Crystal  Space group  Case  Method  Remark  Result  lab value
BaSrHf₂O₆  Fm3̄m, no. 225  -  B3LYP  -  calculated Eg 5.66 eV  -
Co₂HfWO₈  Amm2, no. 38  -  PBE  not the ground state; doubtful: the gap is so narrow that the bands may be inverted  hole effective mass (harmonic mean over directions) 4.302 mₑ  -
Sn₂ScTaO₆  Pmm2, no. 25  -  r²SCAN+rVV10  -  enthalpy of formation -2.57 eV per atom  -
NaLiAl₂S₄  C222₁, no. 20  -  MACE-MPA-0 (machine-learned potential)  -  volume 22.3 Å^3/atom  -
RuAl₂  I4/mmm, no. 139  at 12 GPa  r²SCAN  without LO-TO splitting  ω_max(Γ) 486 cm^-1  -
lanthanum aluminum oxide  Imma, no. 74  (001) biaxial strain, ε∥ = +3.6%, ε⊥ = 0  PBEsol  doubtful  hole effective mass (harmonic mean over directions) 1.762 mₑ  -
MnCoPd₆  P4/mmm, no. 123  -  MACE-MPA-0 (machine-learned potential)  -  elastic stiffness coefficient c44 87.87 GPa; Poisson's ratio (Hill) 0.318; polycrystalline longitudinal sound velocity 4.711 km s⁻¹; polycrystalline transverse sound velocity 2.432 km s⁻¹; Debye characteristic temperature from elastic data 328.4 K  -
SiGe  P3m1, no. 156  -  PET-OMAD-S (machine-learned potential)  -  enthalpy of formation 0.02 eV per atom  -
hafnium orthosilicate  P2₁, no. 4  -  PBE  -  enthalpy of formation -3.06 eV per atom  HfSiO4 (hafnon (zircon structure), I41/amd): formation enthalpy = -2050.6 kJ/mol (298 K, drop solution calorimetry)
Ti₂VTa₂C₅  R3̄m, no. 166  +1.5% isotropic strain within the (0001) plane  PBEsol  -  density of states within about 0.2 eV of the Fermi energy 0.367 states/eV per atom  -
HfSSe  P63mc  -  PBE+D3(BJ)  doubtful  unit-cell edge length c 12.00 Å  -
V₂Se₃Te  -  sheet, isotropic in-plane strain of +1.2%  PBE  doubtful  E_vac − E_VBM 5.17 eV  -
RbLiS  P63/mmc  -  PBEsol  -  elastic stiffness coefficient c33 44.02 GPa; elastic stiffness coefficient c44 17.89 GPa; Poisson's ratio (Hill) 0.220; polycrystalline longitudinal sound velocity 4.360 km s⁻¹; polycrystalline transverse sound velocity 2.612 km s⁻¹; Debye characteristic temperature from elastic data 296.0 K  -
Ba₂ZrPbO₆  P4/mmm, no. 123  -1.2% isotropic strain within the (001) plane  AM05  -  calculated direct band gap 0.747 eV  -
tetragonal lead titanium oxide  -  -  PBE  doubtful: it relaxed to a cell whose proportions differ from the given one's by over 8%  volume 14.1 Å^3/atom  volume = 12.63 Å³/atom (diffraction)
FeCoPd  I4mm, no. 107  -  EAM (force field)  -  volume 12.6 Å^3/atom  -
AlBN₂  R3m, no. 160  (0001) biaxial strain, ε∥ = +2%, ε⊥ = 0  PBEsol  -  mean distance to the closest neighbouring atom 1.658 Å; smallest first-neighbour distance of boron 1.522 Å; maximum first-shell B–neighbour separation r_max 1.522 Å  -
NbW₃S₇Se  Pm, no. 6  uniaxial ε_[010] = +1.5%, ε⊥ = 0  vdW-DF2  doubtful  density of states within about 0.4 eV of the Fermi energy 0.234 states/eV per atom  -
Ca₃F₂Br₄  I4/mmm, no. 139  -  PET-MAD-S 1.6 (machine-learned potential)  -  volume 33.7 Å^3/atom  -
KLaZr2O6  I-42m  -  LDA  doubtful: it includes the strain energy of another functional's geometry  enthalpy of formation -3.55 eV per atom  -
SnGeC₂  Cm, no. 8  +0.5% isotropic strain within the (001) plane  PBEsol  -  volume 13.9 Å^3/atom  -
VSn₃S₆Se₂  P2/m, no. 10  -  PBE+D3(BJ)  -  density of states within about 0.4 eV of the Fermi energy 0.352 states/eV per atom; spin polarization ratio near the Fermi energy 49.62 %; largest atomic spin magnetic moment 0.847 μB  -
Hg₂SSe  Cm, no. 8  -  r²SCAN  -  average distance from the Hg site to its 4 nearest neighbors 2.628 Å  -
HfZrO4  P-4m2  +2.4% uniaxial strain along [001], other dimensions held  PBEsol  -  E_strained − E_unstrained 5.437 meV per atom; tension-positive uniaxial stress 6.816 GPa  -
MgZn₃S₄  P3m1, no. 156  -  PBEsol  -  volume 20.0 Å^3/atom  -
GdYbAl₂O₆  P3̄m1, no. 164  at 2.5 GPa  PBEsol  4f levels left out  calculated Eg 3.26 eV  -
Zr₂InS₃  P3̄m1, no. 164  -0.8% isotropic strain within the (101̄0) plane  PBE  -  density of states within about 0.2 eV of the Fermi energy 0.472 states/eV per atom; E_strained − E_unstrained 0.755 meV per atom; avg. in-plane stress (+ = tension) -0.671 GPa  -
BaIn₂  P4/nmm, no. 129  -  RPBE  doubtful  modulus of rigidity (Hill average) 14.82 GPa; Young's modulus E in the Hill approximation 37.43 GPa; elastic stiffness coefficient c11 48.51 GPa; elastic stiffness coefficient c12 16.79 GPa; elastic stiffness coefficient c13 15.33 GPa; elastic stiffness coefficient c33 45.26 GPa  -
KMnCu₂F₇  C2/m, no. 12  -  PBE+U  -  net magnetization 0.56 μ_B/atom  -
α-gallium(III) nitride  -  -  HSE06  -  calculated Eg 2.76 eV  band gap = 3.51 eV (wurtzite, 2 K)
Ba₃RuMn₂O₉  R3m, no. 160  -  PBE  -  net magnetization 0.13 μ_B/atom  -
magnesium metagermanate  C2/m, no. 12  -  HSE06@PBE  -  calculated Eg 4.47 eV  MgGeO3 (Pbca): optical gap = 5.68 eV (polycrystal, 295 K, diffuse reflectance)